Calculated properties

tetragonal CaSiAs2 [I-42d] by TM => reciprocal of the direction-averaged inverse hole effective mass 0.272 m_e
Rb2NaLiTe2 [P-4m2] by DSH => calculated E_gap 3.79 eV
tetragonal CaOsPtSi2 [I-4m2] by r²SCAN => lowest zone-center optical phonon frequency (negative if imaginary) 123.4 cm^-1
monoclinic Cs2Na3LiBiAs [Pm] by GGA-PBEsol => G_VRH 6.64 GPa, Hill-averaged Young's modulus 17.10 GPa, isotropic Poisson ratio (VRH) 0.289, longitudinal sound velocity v_l (polycrystalline) 2.444 km/s, polycrystalline transverse sound velocity 1.332 km/s, Debye temperature from elastic constants 135.6 K
orthorhombic ordered TaGe0.5Si1.5 [Amm2] by MS-PBEl => cell volume per atom 14.9 A^3/atom
tetragonal LaPd2B2C [I4/mmm] by GGA-PBEsol => ρ_ph(300 K) in the ab plane 18.83 μΩ-cm, c-axis resistivity due to electron-phonon scattering at 300 K 24.43 μΩ-cm, λ_ep 0.448, electron mean free path at 300 K 6.957 nm
orthorhombic Cs3H2F [Immm], biaxially strained by -0.75% in the (001) plane by GGA-PBEsol => cell volume per atom 28.5 A^3/atom
trigonal RbLiZnF6 [P312], -0.75% strain applied along the [0001] axis by GGA-PBEsol => calculated E_gap 0.00 eV
tetragonal Sr2AuO4 [I4/mmm], with the lattice vectors of Sr2CuO4 by LDA => density of states within about 0.2 eV of the Fermi energy 0.089 states/eV per atom
1T-PdSe2 [P-3m1] by PET-MAD-S 1.6 (machine-learned potential) (remark: without LO-TO splitting) => highest optical phonon frequency at Γ 227 cm^-1 [experiment: PdSe2 (orthorhombic puckered pentagonal layered, Pbca): highest zone-centre phonon = 271.5 cm⁻¹ (300 K, Raman)]
HfZrTi2S8 [P3m1], -2% uniaxial strain along [11-20] by r²SCAN+D3(BJ) => lowest zone-center optical phonon frequency (negative if imaginary) 20.80 cm^-1
tetragonal MoNi2Ru [P4/mmm] by MACE-MPA-0 (machine-learned potential) (remark: without LO-TO splitting) => highest optical phonon frequency at Γ 208 cm^-1
Sc2IrPd [Cmmm] by r²SCAN => unit-cell parameter a 4.499 Å, length of lattice vector b 4.502 Å, lattice parameter c 6.795 Å, density 9.375 g/cm³, mean nearest-neighbor separation 2.804 Å, Pd–neighbour distance averaged over the 14 closest atoms 3.023 Å
orthorhombic Ba2Hg3Ga [Pmm2] by GGA-PBEsol => density 8.884 g/cm³, mean nearest-neighbor separation 3.069 Å, unit-cell parameter a 4.074 Å, length of lattice vector b 4.953 Å, lattice parameter c 8.764 Å, average of the 3 shortest interatomic distances from the Hg site 2.915 Å
tetragonal Ag5AuIn2 [I4/mmm] by r²SCAN+SOC => density of states within about 0.2 eV of the Fermi energy 0.292 states/eV per atom
cubic ZnTa2N4 [Fd-3m] by GGA-PBEsol (remark: doubtful: the gap is so narrow that the bands may be inverted) => reciprocal of the direction-averaged inverse hole effective mass 0.206 m_e
orthorhombic Ba6SrCa2Zn3 [Cmm2] by r²SCAN => cell volume per atom 44.3 A^3/atom
trigonal B7AlN4P4 [P3m1] by PET-OMat-S (machine-learned potential) => cell volume per atom 9.5 A^3/atom
rhombohedral Zr3S2Se4 [R3], pressure: 1 GPa by HSE06+D3 (remark: without LO-TO splitting) => highest optical phonon frequency at Γ 317 cm^-1
cubic SrPdF6 [Fm-3m], biaxially strained by +3% in the (001) plane by HSEsol => calculated minimum direct energy gap 4.546 eV, energy relative to the unstrained structure 13.57 meV atom⁻¹, mean biaxial stress (tension positive) 3.359 GPa
TaZr2C3 [P4/nmm] by GGA-PBEsol => ρ_ph(300 K) in the ab plane 34.81 μΩ-cm, c-axis resistivity due to electron-phonon scattering at 300 K 37.65 μΩ-cm, λ_ep 0.643, electron mean free path at 300 K 5.511 nm
orthorhombic TiAuB [Cmcm] by PET-OMAD-S (machine-learned potential) => cell volume per atom 12.3 A^3/atom
rhombohedral In2PBi [R3m] by r²SCAN => cell volume per atom 31.7 A^3/atom
BaSrZnCd3Al2Si2 [P1] by PET-OMAD-S (machine-learned potential) => E_f -0.28 eV/atom